V2MoSe6 in P-6m2 by rev-vdW-DF2 → magnetic moment 0.2 μB per atom
WCu8 in I4/mmm by DFT-HSE06 → average volume per atom 13 Å³/atom
Y6WS12 in R-3 by r2SCAN0 → calculated band gap 2.1 eV
WMo2NbO8 in P2/m, on the lattice of WMo2VO8 by DFT-PBEsol → calculated band gap 0.0 eV
Ir7Hg in Fm-3m by DFT (LDA) (remark: doubtful) → density of states N(E) averaged over approximately EF ± 0.2 eV 1.060 states/eV per atom
CrRh6Ag in P4/mmm by DFT-PBEsol → magnetic moment 0.1 μB per atom
CrGa in Fd-3m by WC → magnetic moment 0.0 μB per atom
Pb6SSe2Te3 in C2/m by DFT-PBEsol → average volume per atom 30 Å³/atom
TaSeS in R3m, R3m order with 25% unlike pairs by DFT (LDA) → calculated band gap 0.0 eV [experiment: TaSeS (phase not stated): band gap 0 eV (a metal, no gap)]
C20H20F6O4PS12 in P-1, at 1 GPa by r2SCAN+D3(BJ) → cell length a 5.491 Å, b lattice parameter 8.635 Å, density 2.045 g/cm³, average distance from each atom to its closest neighbor 1.324 Å, shortest O–neighbor distance in the first coordination shell 1.391 Å, distance from oxygen to the furthest atom in its first coordination sphere 1.439 Å [experiment: C20H20F6O4PS12 (P-1): a = 5.781, b = 9.22, c = 15.784 Å (single crystal, 293 K, single-crystal X-ray diffraction, on the paper's own axes)]
YTi2S4I in P4/mmm, -2% biaxial strain in the (001) plane by DFT (LDA) → calculated band gap 0.0 eV
Cs2HgSe2 in C2/m by r2SCAN+D4 → hole eff. mass (directional harmonic avg.) 1.027 m₀